Simulation summary

Task: estimate the r2SCAN result for DyFe6GaGe5 (#187).
Answer: modulus of rigidity (G) 85 GPa and Young's modulus 209 GPa

Q: What does r2SCAN give for La2Mn2O3S2 (I4/mmm)?
A: The net magnetic moment μ is 0.0 Bohr magnetons per atom.

Q: What does r2SCAN give for V5Si3B (#193)?
A: The bulk modulus B is 218 GPa.

Q: What does r2SCAN give for Hf4BN3 (#221)?
A: The modulus of rigidity (G) is 178 GPa and the Young's modulus is 433 GPa.

Task: estimate the r2SCAN result for Mn6CoRu (#65).
Answer: net magnetic moment μ 1.1 Bohr magnetons per atom

Task: estimate the r2SCAN, harmonic result for Fe3SnGe2 (P6/mmm).
Answer: min ω_opt(Γ) (r2SCAN, < 0 if imaginary) 85 cm⁻¹, max. phonon frequency at q = 0 (r2SCAN, without NAC) 291 cm⁻¹, lowest wavenumber of the cell-doubling phonons calculated with r2SCAN (negative if imaginary) 50 cm⁻¹, largest-magnitude imaginary frequency in the r2SCAN phonon spectrum (shown as negative, 0 if none) 0 cm⁻¹, maximum phonon wavenumber at the r2SCAN level 291 cm⁻¹ and average phonon frequency ⟨ω⟩ calculated with r2SCAN 177 cm⁻¹

Task: estimate the r2SCAN, at 300 K with vibrations result for calcium magnesium silicide (CaMgSi) (#129).
Answer: V(300 K) from r2SCAN with phonon contributions 23.67 Å3/atom
In experiments on CaMgSi (Pnma), the volume is 22.68 Å³/atom (100 K, diffraction).

Task: estimate the PBEsol result for Zr2PbC MAX phase (compare: elements).
Answer: volume calculated with the PBEsol functional 18.17 Å3/atom and formation energy calculated with the PBEsol functional -0.762 eV atom⁻¹

Task: estimate the r2SCAN result for CaSc2O (R-3m).
Answer: formation energy -1.4 eV atom⁻¹

Task: estimate the PBEsol+DMFT at 600 K with a fixed double counting result for Fe4Ni3 (#139).
Answer: magnetic-ion contribution to the states at the poorer edge of the DMFT gap (0 if there is no gap or a wide band sets it) 0.00 %

Q: What does r2SCAN give for Ca2AuZn3 (Cm)?
A: The formation energy is -0.5 eV atom⁻¹.

Q: What does r2SCAN give for InAl2N3 (#36)?
A: The calculated energy band gap is 2.8 eV.

Task: estimate the r2SCAN result for Mg2Cd3TeS4 (#5).
Answer: modulus of rigidity (G) 17 GPa and Young's modulus 47 GPa

Q: What does r2SCAN give for V8MoTc2 (#12)?
A: The atomic volume is 14 Å3/atom.

Task: estimate the r2SCAN result for Y3Pt (#62) (spin-unpolarized).
Answer: mass per unit volume 6.86 g cm⁻³, cohesive energy per atom 5.26 eV atom⁻¹ and density of states at the Fermi energy 1.004 per eV per atom

Q: What does AFQMC on cohesion (with the RPA's size correction) give for MgCdTe2 (#115)?
A: The AFQMC cohesive energy is 2.68 eV atom⁻¹ and the proportion of the cohesion energy arising from correlation effects is 36.8 %.